DFT results

Crystal & Symmetry & Case & experimental value & Functional & Remark & Result \\
\hline
cubic BiAuCaSr & F$\bar{4}$3m & - & - & PBEsol & - & cell volume per atom 28.3 A^3/atom \\
CaZn & Pm-3m & - & - & LDA & - & average DOS within approximately ±0.4 eV of the Fermi level 0.672 states/eV per atom \\
trigonal SnHfS$_{4}$ & P$\bar{3}$m1 & +0.5% biaxial strain in the (0001) plane & - & r²SCAN+D3(BJ) & - & ΔE vs. the undeformed cell 0.539 meV atom⁻¹; mean in-plane normal stress in the tension-positive convention 0.853 GPa \\
tetragonal Pb$_{2}$Mn & I4/mcm & - & - & HSE06 & not the ground state & magnetic moment per atom 1.45 Bohr magnetons per atom \\
Sr2Ir2GaSi & P4mm & on the lattice of Sr2Ir2GaGe & - & MS2 & - & average DOS within approximately ±0.2 eV of the Fermi level 0.481 states/eV per atom \\
tetragonal Nb$_{2}$Hf$_{2}$CN$_{3}$ & P4mm & - & - & PET-OMAD-S (machine-learned potential) & - & Hill-averaged shear modulus G$_{H}$ 158.3 GPa; E$_{Hill}$ 393.9 GPa; elastic modulus C$_{11}$ 473.3 GPa; elastic modulus C$_{12}$ 223.9 GPa; elastic modulus C$_{13}$ 92.43 GPa; elastic modulus C$_{33}$ 544.7 GPa \\
cubic TiRu$_{2}$Ta & Fm$\bar{3}$m & - & - & PBEsol & - & cell volume per atom 14.8 A^3/atom \\
trigonal Ga$_{2}$Au$_{2}$CaSr & P$\bar{3}$m1 & -1.5% uniaxial strain along [1-100] & - & r2SCAN & - & average DOS within approximately ±0.2 eV of the Fermi level 0.514 states/eV per atom; ΔE vs. the undeformed cell 1.938 meV atom⁻¹; uniaxial tensile stress (negative in compression) -1.543 GPa \\
rhombohedral Sn$_{4}$GeSi$_{3}$ & R3m & +4.5% shear strain between [1-100] and [0001] & - & HISS & - & ΔE vs. the undeformed cell 6.400 meV atom⁻¹; σ$_{shear}$ 1.698 GPa \\
tetragonal ZnNa$_{2}$SiSe$_{4}$ & I$\bar{4}$ & - & - & rSCAN & doubtful: it includes the strain energy of another functional's geometry & formation energy from the elements -0.95 eV per atom \\
TiRh2Al3 & P4/mmm & +1.5% biaxial strain in the (001) plane & - & HISS & without LO-TO splitting & highest phonon wavenumber at q = 0 (without LO–TO splitting) 414 cm^-1 \\
monoclinic gadolinium tantalate & P2/c & -2% biaxial strain in the (001) plane & unstrained GdTaO4 (C2/c): saturation moment per atom = 1.147 μB (powder, saturating magnetisation at 2 K and 9 T) & r2SCAN & - & magnetic moment per atom 1.17 Bohr magnetons per atom \\
tetragonal KHCl$_{2}$ & I4/mcm & - & - & PET-MAD-S 1.6 (machine-learned potential) & - & cell volume per atom 23.5 A^3/atom \\
rhombohedral Cu$_{2}$NiCa & R3m & - & - & HSE06 & - & cell volume per atom 17.9 A^3/atom \\
orthorhombic Sn$_{3}$Si$_{2}$ & Imm2 & - & - & rMS-RPBEl & - & average DOS within approximately ±0.2 eV of the Fermi level 0.034 states/eV per atom \\
trigonal RhHf$_{2}$ & P$\bar{3}$m1 & - & - & HSE06 & without LO-TO splitting & highest phonon wavenumber at q = 0 (without LO–TO splitting) 161 cm^-1 \\
monoclinic SnCdAgCuS$_{2}$Te$_{2}$ & C2 & - & - & rev-vdW-DF2 & - & frequency of the lowest Γ-point optical mode (negative values denote imaginary frequencies) 25.50 cm^-1 \\
EuAs2O4I & P4/mmm & - & - & HSE06 & - & magnetic moment per atom 0.75 Bohr magnetons per atom \\
Ta2Se & P4/nmm & +1% biaxial strain in the (001) plane & - & r²SCAN+D3(BJ) & - & average DOS within approximately ±0.2 eV of the Fermi level 0.567 states/eV per atom; ΔE vs. the undeformed cell 3.969 meV atom⁻¹; mean in-plane normal stress in the tension-positive convention 3.494 GPa \\
chalcopyrite AgAlSe2 & I-42d & +2% uniaxial strain along [001] & - & r2SCAN & - & static dielectric constant 8.5 \\
GaAsS4 & I-4 & - & - & PBEsol & - & electron effective mass 0.68 m₀ \\
cubic CaZrF6 & Fm-3m & - & highest zone-centre phonon = 637 cm⁻¹ (powder, 295 K, micro-Raman) & r2SCAN & without LO-TO splitting & highest phonon wavenumber at q = 0 (without LO–TO splitting) 629 cm^-1 \\
tetragonal PtTa & P4/nmm & -3% biaxial strain in the (100) plane & - & PBEsol & - & frequency of the lowest Γ-point optical mode (negative values denote imaginary frequencies) 112.7 cm^-1 \\
NaCa3Zn2 & P4mm & on the lattice of SrCa3Zn2 & - & PET-OMat-S (machine-learned potential) & without LO-TO splitting & highest phonon wavenumber at q = 0 (without LO–TO splitting) 151 cm^-1 \\